Bi2O2Te in I4/mmm, (101) surface, 3.8 Å film / DFT (PBEsol) / theoretical electronic band gap: 0.95 eV
SnSi3 in P3m1, (11-20) surface, 4.0 Å film, hydrogen-capped / DFT (PBEsol) / theoretical electronic band gap: 2.67 eV
SnGeTe3Se, atomically thin sheet / PBE+SOC / theoretical electronic band gap: 0.00 eV
2H-CdI2 in P-3m1 / DFT-LDA / theoretical electronic band gap: 2.09 eV; vs measured: band gap = 3.48 eV (an indirect gap, at 77 K, by optical absorption, on a single crystal)
1T-SnSe2 in P-3m1, atomically thin sheet, 2 layers thick / HSE06@PBE / theoretical electronic band gap: 1.25 eV; vs measured: bulk SnSe2 (trigonal, P-3m1): band gap = 0.97 eV
InGaN2 (indium gallium nitride) in Pmc21, (010) surface, film 17.7 angstroms in thickness / HSE06@PBE / theoretical electronic band gap: 1.28 eV; vs measured: In0.5Ga0.5N (alloy, wurtzite, P63mc): band gap = 1.75 eV (film, 295 K, optical absorption)
Zn3SO2 in Cmc21 / HSE06@PBE / theoretical electronic band gap: 2.66 eV
BAs, thin film exposing the (110) face, t ≈ 14 Å, outermost As atoms replaced with N / DFT (PBEsol) / theoretical electronic band gap: 0.00 eV
Sn2SiGeS4Se4 in C2 / PBE0@PBE / theoretical electronic band gap: 3.25 eV
Pb2SnS2Se in C2 / HSEsol (remark: doubtful: the step to a band edge, which was taken from another method's bands, may not hold here) / theoretical electronic band gap: 0.00 eV
TiRh in P-6m2 / revPBE / theoretical electronic band gap: 0.00 eV; vs measured: TiRh (phase not stated): band gap = 0 eV (a metal, no gap)
Zn2SSe in P63mc, (10-10) surface, film 6.8 angstroms in thickness / HSEsol / theoretical electronic band gap: 2.61 eV
ScIr3 intermetallic, thin film exposing the (111) face, film thickness ~9 Å / DFT (PBE) / theoretical electronic band gap: 0.00 eV
Li2ClF in P4/mmm / HSE06@PBE / theoretical electronic band gap: 7.92 eV
LiAlO2 (lithium aluminum oxide) in P4/mmm / GW (G0W0@PBE) / theoretical electronic band gap: 6.62 eV
SrZrBi2 intermetallic in R-3m, (11-20) surface, film 4.3 angstroms in thickness / optB88-vdW / theoretical electronic band gap: 0.75 eV